Computed values

Q: What does PET-OMat-S (machine-learned potential) give for FeCoNi5 (R3m, #160)?
A: The V/N is 10.9 Å3/atom.

Q: What does r2SCAN-L give for SrCaPt6Ga4 (P6/mmm, #191)?
A: The ΔHf is -0.88 eV atom⁻¹.

Task: estimate the hybrid DFT (HSE06) result for Fe4Pt4Ni (I4/mmm) (at 4 GPa).
Answer: V/N 13.7 Å3/atom

Q: What does DFT (r2SCAN) give for La4AgZn2Al (C2, #5)?
A: The density of states within about 0.4 eV of the Fermi energy is 0.856 states/eV per atom.

Q: What does MACE-MPA-0 (machine-learned potential) give for Mn2Al2Si (P-3m1)?
A: The modulus of rigidity (Hill average) is 56.65 GPa, the E_VRH is 145.6 GPa, the single-crystal elastic constant C11 is 188.0 GPa, the single-crystal elastic constant C12 is 104.2 GPa, the single-crystal elastic constant C13 is 47.63 GPa and the single-crystal elastic constant C33 is 239.7 GPa.

Q: What does N12 give for Sr3C (Cmme) (at 1 GPa)?
A: The V/N is 33.4 Å3/atom.

Task: estimate the r2SCAN+SOC result for PuPt3 (Pm-3m) (remark: doubtful).
Answer: magnetization M 1.04 μB/atom

Q: What does DFT-PBEsol give for Mo4Mn5CrFe2 (C2/m)?
A: The V/N is 12.0 Å3/atom.

Q: What does DFT-PBEsol give for Cu2GeO3 (Imm2)?
A: The density of states within about 0.2 eV of the Fermi energy is 0.137 states/eV per atom.

Q: What does GFN1-xTB (tight binding) give for 4H-Ge (+2% [0001] uniaxial strain)?
A: The elastic strain energy is 3.166 meV atom⁻¹ and the σ_uniaxial (tensile > 0) is 2.028 GPa.

Task: estimate the DFT (LDA) result for TaMoTe4 (Amm2).
Answer: density of states within about 0.2 eV of the Fermi energy 0.606 states/eV per atom

Task: estimate the DFT-PBEsol result for InAl3As4 (Pmmm, #47).
Answer: crystallographic density Dx 5.315 g/cm3 and mean nearest-neighbour distance 2.635 Å

Task: estimate the BEEF-vdW result for TiMnAg6 (P4/mmm, #123) (using the TiMnPd6 cell parameters).
Answer: magnetization M 0.78 μB/atom

Task: estimate the DFT (r2SCAN) result for KAuPSe3 (C2/m, #12) (-1.2% [100] uniaxial strain).
Answer: elastic strain energy 0.311 meV atom⁻¹ and σ_uniaxial (tensile > 0) -0.270 GPa

Q: What does DFT (r2SCAN) give for Pb2FeH6 (Fm-3m, #225)?
A: The median of the energy distribution of optical transitions is 5.015 eV.

Q: What does MS-B86bl give for NaCl-type AmP?
A: The magnetization M is 3.00 μB/atom.

Q: What does hybrid DFT (HSE06) give for LaIr2 (Fd-3m, #227)?
A: The ν_VRH is 0.324, the longitudinal wave speed cL in a polycrystal is 4.367 km/s, the polycrystalline transverse sound velocity is 2.228 km/s and the elastic-constant Debye temperature TD is 279.5 K.

Q: What does HISS give for C16H6F4N2O2 (P2_1/c, #14)?
A: The theoretical Eg (direct) is 1.917 eV.

Task: estimate the hybrid DFT (HSE06) result for PbTe (P6_3/mmc, #194) (+1% [0001] uniaxial strain).
Answer: theoretical energy band gap 0.52 eV
In the lab, unstrained PbTe (phase not stated) shows a band gap of 0.29 eV (300 K, thermal band gap).

Q: What does hybrid DFT (HSE06) give for GeN (Pnnm, #58)?
A: The mean nearest-neighbour distance is 1.837 Å, the unit-cell parameter b is 7.696 Å, the lattice constant c is 3.056 Å and the mean bond length between the Ge site and its 4 nearest neighbours is 2.000 Å.

Q: What does DFT (LDA) give for SrPdCl6 (R-3)?
A: The me* is 1.89 m_0.

Q: What does hybrid DFT (HSE06) give for Zr3Ta3Ir2 (Pmm2, #25)?
A: The theoretical energy band gap is 0.00 eV.

Task: estimate the GLLB-SC result for Cd4SeTeS2 (Amm2, #38) (-1.6% (100) biaxial strain).
Answer: theoretical energy band gap 1.25 eV

Task: estimate the hybrid DFT (HSE06) result for ScB2N3 (P6_3/m, #176).
Answer: theoretical energy band gap 2.36 eV

Task: estimate the PET-OMat-S (machine-learned potential) result for ScAgNiGa (P-6m2, #187).
Answer: modulus of rigidity (Hill average) 40.98 GPa, E_VRH 108.6 GPa, relative total energy (P63mc phase taken as zero) 3.67 meV atom⁻¹, ν_VRH 0.325, longitudinal wave speed cL in a polycrystal 4.759 km/s and polycrystalline transverse sound velocity 2.423 km/s

Task: estimate the MACE-MPA-0+D3(BJ) (machine-learned potential) result for Li3NbO4 (I-42m).
Answer: V/N 11.4 Å3/atom
Measurements on Li3NbO4 (C2/m) find a volume of 9.48 Å³/atom (300 K, diffraction).

Q: What does DFT-PBEsol give for Ca3In3Si2TaO14 (P321, #150)?
A: The V/N is 13.5 Å3/atom.

Q: What does DFT (r2SCAN) give for orthorhombic GeS (Pnma, #62) (remark: doubtful)?
A: The extinction coefficient at 589 nm is 0.340.

Task: estimate the PET-MAD-S 1.6+D3(BJ) (machine-learned potential) result for AgC6F5 (Cmcm).
Answer: ΔHf -0.70 eV atom⁻¹

Task: estimate the DFT-PBEsol result for HfPtGe (P63mc).
Answer: K0 160 GPa

Task: estimate the MACE-MPA-0 (machine-learned potential) result for Co2CrGaO6 (R3, #146) (-1.6% (0001) biaxial strain).
Answer: V/N 9.5 Å3/atom

Q: What does N12 give for TlNbF8 (Amm2, #38) (using the ScNbF8 cell parameters)?
A: The theoretical Eg (direct) is 3.011 eV.